Computed values

| compound | space group | case | method | remark | highest zone-center phonon [cm-1] | experiment |
|---|---|---|---|---|---|---|
| RbMg2AsSe | I-4m2 | - | PBE | without LO-TO splitting | 309 | - |
| AgSbS2 | R3m, No. 160 | - | PBEsol | without LO-TO splitting | 343 | - |
| intermetallic RhAuPb4 | I422, No. 97 | - | PET-OMat-S (machine-learned potential) | without LO-TO splitting | 131 | - |
| CoIrPAs | Pmm2, No. 25 | - | MACE-MPA-0 (machine-learned potential) | without LO-TO splitting | 338 | - |
| ordered Mg0.5Zn0.5O | P3m1, No. 156 | -1% uniaxial strain along [1-100] | PBE | without LO-TO splitting | 518 | - |
| ordered In0.5Al0.5Sb | P-4m2, No. 115 | - | PET-MAD-S 1.6 (machine-learned potential) | without LO-TO splitting | 308 | - |
| ordered InP0.5Sb0.5 | P3m1, No. 156 | - | MACE-MPA-0 (machine-learned potential) | without LO-TO splitting | 283 | - |
| hafnium telluride HfTe2 | - | 2D sheet, +2% biaxial strain in its plane | PBE | without LO-TO splitting | 170 | - |
| cubic BaZrO3 | Pm-3m, No. 221 | at 4 GPa | PBEsol | without LO-TO splitting | 534 | BaZrO3 (cubic perovskite, Pm-3m) at ambient pressure: highest zone-centre phonon 516 cm⁻¹ (single crystal, infrared reflectivity with Kramers-Kronig analysis) |
| sodium lanthanum tin oxide NaLaSn2O6 | P4/mmm, No. 123 | - | MACE-MPA-0 (machine-learned potential) | without LO-TO splitting | 732 | - |
| hexagonal-diamond Ge | P6_3/mmc, No. 194 | - | PBE | without LO-TO splitting | 277 | highest zone-centre phonon 299 cm⁻¹ (4-layer polytype, powder, Raman) |
| ordered Ga0.75Al0.25Sb | P3m1, No. 156 | - | r2SCAN | without LO-TO splitting | 326 | - |
| α-Ti | P6_3/mmc, No. 194 | +1.5% biaxial strain in the (0001) plane | LDA | without LO-TO splitting | 219 | - |
| lithium copper phosphide Li2CuP | Fm-3m, No. 225 | - | PET-MAD-S 1.6 (machine-learned potential) | without LO-TO splitting | 424 | - |
| ordered Sn0.25Si0.75 | R3m, No. 160 | on the lattice of GeSi3 | GFN1-xTB (tight binding) | without LO-TO splitting | 512 | - |
| ordered W0.5Mo0.5Pt | Pmm2, No. 25 | - | EAM (force field) | without LO-TO splitting | 166 | - |
| ordered Hf0.5Ti0.5S0.5Se1.5 | P3m1, No. 156 | - | PBE+D3(BJ) | without LO-TO splitting | 324 | - |
| TaTiSi2 | Cmmm | -3% biaxial strain in the (001) plane, other dimensions held | PET-OMat-S (machine-learned potential) | without LO-TO splitting | 412 | - |
| PbTiO3 | Pm-3m | on the lattice of PbHfO3 | PBE | without LO-TO splitting | 384 | unstrained PbTiO3 (tetragonal, P4mm): highest zone-centre phonon 794 cm⁻¹ (single crystal, A1(LO3) mode, Raman) |
| lithium hafnium oxide Li2HfO3 | C2/m, No. 12 | - | LDA | without LO-TO splitting | 668 | - |
| intermetallic BaLa2Zr | P-6m2, No. 187 | - | PET-OMat-S (machine-learned potential) | without LO-TO splitting | 133 | - |
| Al4PAs2Sb | Pmm2 | +1% biaxial strain in the (001) plane | PBEsol | without LO-TO splitting | 409 | - |
| rock salt ScN | - | +3% biaxial strain in the (111) plane | r2SCAN | without LO-TO splitting | 257 | ScN (Fm-3m): highest zone-centre phonon 340.7 cm⁻¹ (film, spectroscopic ellipsometry) |
| ordered Zn2Sn0.5Si0.5O4 | I-4, No. 82 | -1.5% biaxial strain in the (110) plane | PBEsol | without LO-TO splitting | 862 | - |
| monoclinic NaOH | P21/m | -2% uniaxial strain along [100] | PBE | without LO-TO splitting | 3718 | - |
| ordered Hg0.5Mg0.5Se0.5Te0.5 | Pmm2, No. 25 | - | r2SCAN | without LO-TO splitting | 273 | - |
| intermetallic La3Pt | P6_3/mmc, No. 194 | - | PET-OMat-S (machine-learned potential) | without LO-TO splitting | 128 | - |
| Hf4W2BN | P-3m1, No. 164 | - | MACE-MPA-0 (machine-learned potential) | without LO-TO splitting | 448 | - |
| strontium lead titanium oxide SrPbTi2O6 | I-42m, No. 121 | - | SevenNet-l3i5 (machine-learned potential) | without LO-TO splitting | 780 | - |
| intermetallic Ag5NiSn2 | Pmm2, No. 25 | - | SevenNet-l3i5 (machine-learned potential) | without LO-TO splitting | 153 | - |
| intermetallic LaAu | Cmcm, No. 63 | +0.5% biaxial strain in the (001) plane | PET-OMat-S (machine-learned potential) | without LO-TO splitting | 109 | - |
| α-quartz SiO2 | - | -1% biaxial strain in the (0001) plane | PBE | without LO-TO splitting | 1134 | unstrained SiO2 (P3221): highest zone-centre phonon 1157 cm⁻¹ (1.5 K, infrared reflectivity fit) |